| compound | space group | system | experiment | theory | remark | top zone-centre optical mode [1/cm] |
|---|---|---|---|---|---|---|
| B1 InN | - | lattice fixed to that of ZrN | InN (F-43m): highest zone-centre phonon 457 cm⁻¹ (film, Raman scattering) | PBE | without LO-TO splitting | 323 |
| O$_{6}$PbSrTi$_{2}$ | I-42m, tetragonal | - | - | PBEsol | without LO-TO splitting | 804 |
| O$_{8}$SiSn$_{3}$ | P3m1, trigonal | - | - | SevenNet-l3i5 (machine-learned potential) | without LO-TO splitting | 1043 |
| C$_{3}$Si$_{5}$ | P-43m, cubic | +3% (001) biaxial strain | - | non-SCC DFTB (tight binding) | without LO-TO splitting | 723 |
| Te$_{2}$W | - | sheet | - | CHGNet 0.3.0 (machine-learned potential) | without LO-TO splitting | 184 |
| Co$_{2}$RuSi$_{4}$Ti | R-3m, rhombohedral | - | - | SevenNet-0 (machine-learned potential) | without LO-TO splitting | 390 |
| BeCdP₄Si₂ | I4̄, No. 82 | - | - | PBE | without LO-TO splitting | 510 |
| wurtzite AlN | - | under uniaxial strain of -2% in the [0001] direction | AlN (F-43m): highest zone-centre phonon 646 cm⁻¹ (film, infrared spectroscopic ellipsometry) | PBEsol | without LO-TO splitting | 722 |
| MoWS4 | - | sheet, +1.5% biaxial strain in its plane | - | PET-MAD-S 1.6+D3(BJ) (machine-learned potential) | without LO-TO splitting | 417 |
| BeHgS2 | R3m | - | - | MACE-MPA-0 (machine-learned potential) | without LO-TO splitting | 558 |
| CdFePbPt | P4mm, tetragonal | - | - | SevenNet-l3i5 (machine-learned potential) | without LO-TO splitting | 166 |
| CaCu5-type SrCu5 | P6/mmm | -3% biaxial strain in the (0001) plane | - | r2SCAN | without LO-TO splitting | 241 |
| Li$_{2}$NbO$_{6}$Ta | R-3, rhombohedral | - | - | PBEsol | without LO-TO splitting | 888 |
| AlBN$_{2}$ | P3m1, trigonal | - | - | PBE | without LO-TO splitting | 1003 |
| AlInN$_{4}$Sc$_{2}$ | C2/m, monoclinic | uniaxial ε_[100] = +2.4%, ε$_{⊥}$ = 0 | - | PBE | without LO-TO splitting | 619 |
| sphalerite (SZn) | - | strained +4.5% in shear between [110] and [001] | unstrained SZn (F-43m): highest zone-centre phonon 276.9 cm⁻¹ (inelastic neutron scattering at room temperature) | MACE-MPA-0 (machine-learned potential) | without LO-TO splitting | 258 |